Calculations on BiVSe4 (P21/m) (started as P21) with PET-OMat-S (machine-learned potential) yield a lowest optical phonon at the zone centre (negative if imaginary) of 11.34 cm⁻¹. With PBEsol, we obtain for tetragonal ordered Cs2Na0.5Li0.5SbCl6 (I4/mmm) (uniaxial [001] strain of -3%, laterally clamped) an energy relative to the unstrained cell of 5.450 meV/atom and a uniaxial stress, positive in tension of -2.045 GPa. With rev-vdW-DF2, we obtain for trigonal GeSc4Te7 (P-3m1) a formation energy of -1.00 eV per atom. Calculations on a sheet of ordered InSbSe0.5Te2.5 (with the lattice vectors of Bi2Sb2SeTe5) with PBEsol yield a mean distance to the nearest neighbour of 2.903 Å, a height between the outermost atoms of 7.080 Å and a mean distance from the In site to its 6 nearest neighbours of 2.971 Å. Experiment gives unstrained AlTaO4 (C2/m) a volume of 11.73 Å³/atom (diffraction). With PBE, we obtain for orthorhombic aluminum orthotantalate (Cmc2_1) (-3% [001] uniaxial strain) a volume of 12.0 Å³ per atom. Calculations on cubic Ru3O4 (Fd-3m) (with the lattice vectors of Fe3O4) with LDA+U yield a magnetic moment of 0.08 μB per atom. Calculations on orthorhombic CoNiSi2 (Pmn2_1) (biaxially strained by +2% in the (100) plane) with LDA yield a density of states within about 0.2 eV of the Fermi level of 0.388 states/eV per atom. With TPSS, we obtain for monoclinic In4GaAlAs5P (Cm) (remark: doubtful: it includes the strain energy of another functional's geometry) a formation energy of -0.26 eV per atom. When SiC (P63mc) is measured, the Young's modulus is 480 GPa (4H, single crystal, 298 K, p-type layer, doubly-clamped beams, resonant beam frequency), the Poisson's ratio is 0.21 (4H, 298 K) and the Knoop hardness is 23.9 GPa (4-layer polytype, ceramic, 300 g load, mixed 4H/6H, powder with 0.98 wt% O, 3.12 g/cm3). When SiC (α (mainly 6H), P63mc) is measured, the shear modulus is 183 GPa (ceramic, pressureless sintered with B, residual graphite, density 3.163 g/cm3, ultrasonic wave speeds). With PBE, we obtain for 4H-carborundum a shear modulus (Hill average) of 186.1 GPa, a Young's modulus (Hill average) of 432.3 GPa, an energy relative to the P3m1 structure of -0.95 meV/atom, a Poisson's ratio (Hill average) of 0.162 and a Vickers hardness (empirical estimate) of 28.10 GPa. With PBEsol, we obtain for CSi3 (R3m) a density of states within about 0.2 eV of the Fermi level of 0.231 states/eV per atom and a mean Fermi velocity of 8.250 10⁵ m/s. Calculations on rhombohedral ordered Ga0.5Al0.5P0.5As0.5 (R3m) (biaxially strained by +0.5% in the (11-20) plane) with PBEsol yield a lattice constant a of 3.945 Å, a lattice constant c of 19.37 Å, a density of 3.881 g/cm³, a mean distance to the nearest neighbour of 2.391 Å, a shortest distance from Ga to its first shell of neighbours of 2.370 Å and a longest distance from Ga to its first shell of neighbours of 2.436 Å. Calculations on α-Sr3P2O8 (R-3m) with mBJ yield an electron effective mass of 2.09 electron masses.